Task: estimate the DFT (r2SCAN) result for Rb2FeF5 (space group P4/mmm).
Answer: ΔH$_f$ -2.89 eV per atom

Task: estimate the DFT (PBE) result for monoclinic CrTi$_2$Te$_4$ (space group C2/m, #12).
Answer: crystallographic density D$_x$ 6.46 g/cc, energy above the lowest-energy combination of other phases 56 meV per atom, crystal binding energy relative to isolated atoms 4.02 eV per atom and DOS(E$_F$) 0.70 per eV per atom

Task: estimate the DFT (PBE) result for orthorhombic RbGa$_3$S$_5$ (space group I2$_1$2$_1$2$_1$, #24).
Answer: ΔH$_f$ -0.84 eV per atom

Task: estimate the DFT (r2SCAN) result for trigonal Y$_4$GeS$_2$Br$_4$ (space group P$\bar{3}$m1, #164).
Answer: magnetization M 0.00 μ_B/atom

Task: estimate the DFT (r2SCAN) result for tetragonal BaNi$_2$GeP (space group P4/nmm, #129).
Answer: average volume per atom 19.4 Å³ per atom

Task: estimate the DFT (r2SCAN) result for monoclinic Hf(AsO$_4$)Cl (space group P2$_1$/m, #11).
Answer: ΔH$_f$ -2.25 eV per atom

As measured, MnBr2 (CdI2 type, P-3m1) has an ordered moment of 5 μB (for Mn).
Q: What does r²SCAN+rVV10 give for rhombohedral manganese(II) bromide (space group R$\bar{3}$m, #166)?
A: The maximum local magnetic moment is 4.49 μ_B, the magnetization is 0.00 T and the energy change from FM to the most stable non-FM ordering is -4 meV per magnetic atom.

Experiment gives BaTiO3 (P4mm) a band gap of 3.3 eV (n-type).
Task: estimate the r²SCANh result for rhombohedral barium titanate (space group R3m, #160).
Answer: computed bandgap 3.74 eV

Task: estimate the DFT (r2SCAN) result for tetragonal LiCoGe (space group P4/nmm, #129).
Answer: average volume per atom 14.6 Å³ per atom

Task: estimate the PBEsol+DMFT at 600 K result for tetragonal lithium manganese silicate (space group I$\bar{4}$, #82) (double counting: following, kelvin: 600).
Answer: minimum of the magnetic-ion character at the VBM and at the CBM (DMFT, 0 if gapless or if the gap is set by a wide band) 0.0 % and site-averaged persistent magnetic moment μ_Mn in DMFT 4.8 μ_B

Task: estimate the DFT (r2SCAN) result for trigonal LiY$_2$CuSe$_4$ (space group P3m1, #156).
Answer: magnetization M 0.00 μ_B/atom

Q: What does r²SCAN+rVV10 give for monoclinic K$_4$Zr$_3$Sn$_2$S$_{10}$ (space group C2, #5)?
A: The crystallographic density D$_x$ is 3.39 g/cc, the energy above the lowest-energy combination of other phases is 3 meV per atom and the crystal binding energy relative to isolated atoms is 4.62 eV per atom.

In the lab, BiOF (P4/nmm) shows a band gap of 3.93 eV (powder, diffuse reflectance).
Task: estimate the hybrid DFT (HSE06) result for BiOF (space group P4/nmm).
Answer: computed bandgap 3.27 eV

Q: What does DFT (PBE) give for low-temperature rhombohedral GaMo$_4$S$_8$?
A: The maximum local magnetic moment is 0.18 μ_B, the magnetization is 0.05 T and the energy change from FM to the most stable non-FM ordering is 1 meV per magnetic atom.

Task: estimate the r²SCAN+U result for tetragonal AlCrWO$_6$ (space group P4$_2$nm, #102).
Answer: mean linear CTE at 300 K (r2SCAN+U, full QHA) 4.4 ppm/K and fraction of the positive contribution to thermal expansion canceled by modes with negative Grüneisen parameters at 300 K (r2SCAN+U) 0.0 %

Q: What does r²SCANh give for hexagonal Dy$_3$CuSiSe$_7$ (space group P6$_3$, #173)?
A: The ΔH$_f$ is -1.59 eV per atom.